DFT results

Compound & Space group & Case & Functional & Remark & Result & experimental value \\
\hline
Al$_3$PAsSb & P3m1 & +1.5% shear strain between [0001] and [11-20] & GW (G₀W₀@PBE) & - & theoretical smallest direct gap 1.306 eV & - \\
SnSi$_3$Ge$_4$ & Amm2 & -1.2% uniaxial strain along [010] & MACE-MPA-0 (machine-learned potential) & - & energy relative to the unstrained cell 0.917 meV/atom; uniaxial stress, positive in tension -1.059 GPa & - \\
paraelectric LiNbO$_3$ & - & -2% biaxial strain in the (11-20) plane & PET-OMAD-S (machine-learned potential) & - & volume 10.3 Å³ per atom & unstrained LiNbO3 (R-3c): volume 10.29 Å³/atom (diffraction) \\
HfSnTi$_2$O$_8$ (hafnium tin titanium oxide) & P2 & - & r2SCAN meta-GGA & doubtful: it includes the strain energy of another functional's geometry & formation energy -3.09 eV per atom & - \\
RuHfPb₂O₆ & P4mm & - & DFT (PBE) & - & density 9.624 g/cm³; mean distance to the nearest neighbour 2.134 Å; lattice constant a 5.776 Å; lattice constant c 4.085 Å; mean distance from the Ru site to its first shell of neighbours 2.002 Å & - \\
moissanite-6H (SiC) & - & +1% uniaxial strain along [11-20], other dimensions held & WC & doubtful: the k-points may have missed a band edge, or a crossing of bands & mean electron effective mass 0.50 electron masses & unstrained SiC (6H, P63mc): electron mass 0.69 m_e \\
Cu$_2$In$_2$S$_3$Se & C2 & +0.5% uniaxial strain along [010] & PET-OMAD-S+D3(BJ) (machine-learned potential) & - & lowest optical phonon at the zone centre (negative if imaginary) 57.41 cm⁻¹ & - \\
Pt10AuAlP2 & Pmmm & +1.5% biaxial strain in the (001) plane & MACE-MPA-0 (machine-learned potential) & - & volume 15.7 Å³ per atom & - \\
P2Se5 & Fdd2 & - & PBE+rVV10L & - & hole mass (harmonic mean over directions) 0.845 m_e & - \\
Zr$_4$Co$_7$Ge$_6$ (zirconium cobalt germanide) & Im$\bar{3}$m & -0.8% biaxial strain in the (001) plane & DFT (PBEsol) & - & density 8.638 g/cm³; mean distance to the nearest neighbour 2.475 Å; shortest distance from Co to its first shell of neighbours 2.387 Å; longest distance from Co to its first shell of neighbours 2.498 Å; strain normal to the (001) plane 0.645 % & - \\
K$_4$SnS$_4$ (potassium tin sulfide) & P$\bar{4}$3m & -1.5% biaxial strain in the (001) plane & RPBE & - & mean electron effective mass 0.46 electron masses & - \\
Hf2ZrTiSi4 & Pm & +4.5% biaxial strain in the (001) plane, other dimensions held & r2SCAN meta-GGA & - & mean distance to the nearest neighbour 2.642 Å; shortest distance from Ti to its first shell of neighbours 2.692 Å; longest distance from Ti to its first shell of neighbours 2.895 Å & - \\
HfZr2TiN4 & Imma & Imma order with 62% unlike pairs & r2SCAN meta-GGA & doubtful: it includes the strain energy of another functional's geometry & formation energy -1.96 eV per atom & - \\
In$_4$PAsSb$_2$ & R3m & - & PET-OMAD-S (machine-learned potential) & without LO-TO splitting & highest zone-center phonon frequency 296 cm⁻¹ & - \\
Ga$_3$AlO$_6$ (gallium aluminum oxide) & Cm & +1.5% uniaxial strain along [001], other dimensions held & DFT (PBEsol) & - & mean electron effective mass 0.25 electron masses & - \\
ZrVSiGe & Pmm2 & - & DFT-LDA & - & density 6.468 g/cm³; mean distance to the nearest neighbour 2.538 Å; lattice constant a 3.584 Å; lattice constant b 7.245 Å; lattice constant c 4.803 Å; mean distance from the V site to its 10 nearest neighbours 2.704 Å & - \\